{"formula": "gamma-silver sulfide iodide", "xc": "vdW-DF-cx", "remark": "without LO-TO splitting", "maximum zone-center phonon frequency (no LO-TO splitting) [cm^-1]": 266}
{"formula": "AlB2-type zirconium diboride", "xc": "r²SCAN", "remark": "without LO-TO splitting", "maximum zone-center phonon frequency (no LO-TO splitting) [cm^-1]": 779}
{"formula": "HfTlAlP2", "sg": "P-4m2", "xc": "PET-OMAD-S (machine-learned potential)", "remark": "without LO-TO splitting", "maximum zone-center phonon frequency (no LO-TO splitting) [cm^-1]": 315}
{"formula": "PbGa4", "sg": "P4/nbm", "xc": "AM05", "remark": "without LO-TO splitting", "maximum zone-center phonon frequency (no LO-TO splitting) [cm^-1]": 173}
{"formula": "rock-salt tin antimonide", "sg": "Fm-3m", "case": "+1% [001] uniaxial strain, lateral dimensions fixed", "xc": "LDA", "remark": "without LO-TO splitting", "maximum zone-center phonon frequency (no LO-TO splitting) [cm^-1]": 90}
{"formula": "ScInSe2Te", "case": "2D sheet", "xc": "PBE", "remark": "doubtful: differences from other cells or methods may come from unequal k-meshes, smearings or other settings; without LO-TO splitting", "maximum zone-center phonon frequency (no LO-TO splitting) [cm^-1]": 256}
{"formula": "ordered Ta0.5Nb0.5P", "sg": "Imm2", "xc": "rev-vdW-DF2", "remark": "without LO-TO splitting", "maximum zone-center phonon frequency (no LO-TO splitting) [cm^-1]": 397}
{"formula": "W2MoSi6", "sg": "C2/m", "case": "-1% biaxial strain in the (010) plane", "xc": "r²SCAN", "remark": "without LO-TO splitting", "maximum zone-center phonon frequency (no LO-TO splitting) [cm^-1]": 471}
{"formula": "cinnabar-type mercury selenide", "sg": "P3_221", "xc": "PET-OMat-S+D3(BJ) (machine-learned potential)", "remark": "without LO-TO splitting", "maximum zone-center phonon frequency (no LO-TO splitting) [cm^-1]": 209, "expt.": "HgSe (F-43m): highest zone-centre phonon 133 cm⁻¹ (90 K, Raman scattering)"}
{"formula": "GeSSe", "sg": "P3m1", "xc": "LDA", "remark": "without LO-TO splitting", "maximum zone-center phonon frequency (no LO-TO splitting) [cm^-1]": 352}
{"formula": "fluorite MgF2", "sg": "Fm-3m", "case": "-1% uniaxial strain along [110]", "xc": "PET-OMAD-S (machine-learned potential)", "remark": "without LO-TO splitting", "maximum zone-center phonon frequency (no LO-TO splitting) [cm^-1]": 395, "expt.": "unstrained MgF2 (rutile, P42/mnm): highest zone-centre phonon 511.2 cm⁻¹ (single crystal, 300 K, Raman spectroscopy)"}
{"formula": "CuGeAlAs2", "sg": "Pmmm", "xc": "SevenNet-l3i5 (machine-learned potential)", "remark": "without LO-TO splitting", "maximum zone-center phonon frequency (no LO-TO splitting) [cm^-1]": 267}